{"formula": "O5 Ta1 V1", "sg": "Pm, no. 6", "xc": "PET-OMat-S (machine-learned potential)", "V/N [Å³ per atom]": 13.0, "measured": "O5 Ta1 V1 (Pnma): volume 16.19 Å³/atom (diffraction)"}
{"formula": "18R-ZnS", "sg": "R3m", "case": "+0.5% uniaxial strain along [0001]", "xc": "Stillinger-Weber (force field)", "V/N [Å³ per atom]": 19.8, "measured": "unstrained ZnS (10-layer polytype, P63mc): volume 19.76 Å³/atom (diffraction)"}
{"formula": "Bi1 In1", "sg": "F-43m, no. 216", "case": "under biaxial strain of +2% in the (110) plane", "xc": "DFT (PBEsol)", "V/N [Å³ per atom]": 38.4, "measured": "unstrained Bi1 In1 (P4/nmm): volume 29.88 Å³/atom (diffraction)"}
{"formula": "Ag1 Bi1 Ge2 P4", "sg": "I-4, no. 82", "xc": "DFT (PBE)", "V/N [Å³ per atom]": 24.1}
{"formula": "Mg1 Na1 P1", "sg": "P63mc, no. 186", "case": "under biaxial strain of +0.75% in the (0001) plane", "xc": "PET-MAD-S 1.6 (machine-learned potential)", "V/N [Å³ per atom]": 25.3}
{"formula": "wurtzite HgTe", "sg": "P63mc, no. 186", "case": "Cmc21 symmetry before relaxation", "xc": "optB88-vdW", "V/N [Å³ per atom]": 36.6, "measured": "HgTe (F-43m): volume 33.85 Å³/atom (diffraction)"}
{"formula": "As1 B1 In1 N1", "sg": "R3m, no. 160", "xc": "DFT (PBEsol)", "V/N [Å³ per atom]": 14.8}
{"formula": "B2NSb", "sg": "Cmm2", "xc": "r²SCAN+D3(BJ)", "V/N [Å³ per atom]": 15.6}
{"formula": "SrAl2ZrO6", "sg": "R32", "xc": "rigid-ion Morse (force field)", "V/N [Å³ per atom]": 10.4}
{"formula": "Nb1 O3 Rb1", "sg": "P4mm, no. 99", "xc": "DFT (PBEsol)", "V/N [Å³ per atom]": 16.0, "measured": "Nb1 O3 Rb1 (P-1): volume 17.24 Å³/atom (diffraction)"}
{"formula": "Cl6 Na2 Sn1", "sg": "Fm-3m, no. 225", "xc": "PET-OMat-S (machine-learned potential)", "V/N [Å³ per atom]": 27.7}
{"formula": "C1 N1 Nb2", "sg": "Fd-3m, no. 227", "xc": "SevenNet-0 (machine-learned potential)", "V/N [Å³ per atom]": 11.3}